First-principles data

| compound | space group | case | theory | remark | result | measured |
|---|---|---|---|---|---|---|
| tetragonal CdMgZn2Se4 | P-42m, #111 | +2.4% biaxial strain in the (110) plane | DFT-PBE | doubtful | mean clamped-ion dielectric constant 6.819; mean long-wavelength refractive index 2.611 | - |
| cubic Ca3ZnO4 | Pm-3m, #221 | - | DFT-PBEsol | doubtful | mean clamped-ion dielectric constant 4.866; mean long-wavelength refractive index 2.206 | - |
| cubic Be4TeO7 | F-43m, #216 | - | DFT-PBE | - | mean clamped-ion dielectric constant 3.388; mean long-wavelength refractive index 1.841; optical anisotropy Δn (n_e − n_o) 0.000 | - |
| monoclinic Y2ScInN4 | P2/m, #10 | - | DFT-PBEsol | doubtful | mean clamped-ion dielectric constant 10.28; mean long-wavelength refractive index 3.206 | - |
| AlN | P63/mmc | - | DFT (LDA) | - | mean clamped-ion dielectric constant 5.187 | AlN (P63mc): electronic permittivity = 4.6 |
| hexagonal WMoS2Se2 | P-6m2, #187 | -1% uniaxial strain along [1-100] | PBE+D3(BJ) | doubtful | mean clamped-ion dielectric constant 13.04 | - |
| ferroelectric LiNbO3 | R3c, #161 | - | DFT-PBEsol | - | mean clamped-ion dielectric constant 5.482 | electronic permittivity = 4.5 (single crystal, at 1060 nm, square of refractive index at 1.06 um) |
| rock salt LiCl | - | +2.4% biaxial strain in the (110) plane, other dimensions held | PBE+D2 | - | mean clamped-ion dielectric constant 2.954; mean long-wavelength refractive index 1.719 | unstrained LiCl (Fm-3m): electronic permittivity = 2.7 (table mostly at 300 K), refractive index = 1.662 (at 589.3 nm, immersion method) |